Crystal & Space group & System & experiment & Method & Result \\
\hline
GeSc₂Te₄ & - & 2D form & - & DFT-PBE & ionisation energy 5.26 eV \\
Cd2Mg3Se3Te2 & R3m & - & - & MACE-MPA-0 (machine-learned potential) & G_Hill 14.03 GPa; VRH Young's modulus 37.67 GPa; C11 62.77 GPa; C12 30.67 GPa; C13 25.72 GPa; C33 68.44 GPa \\
ZrSi₃C₄ & P3m1 & - & - & MACE-MPA-0 (machine-learned potential) & C11 164.4 GPa; C12 248.8 GPa; C13 92.56 GPa; C33 438.8 GPa; C44 -6479 GPa \\
SiC & P3m1 & - & SiC (R3m): volume = 10.33 Å³/atom (diffraction) & DFT-r2SCAN & volume 10.4 Å3/atom \\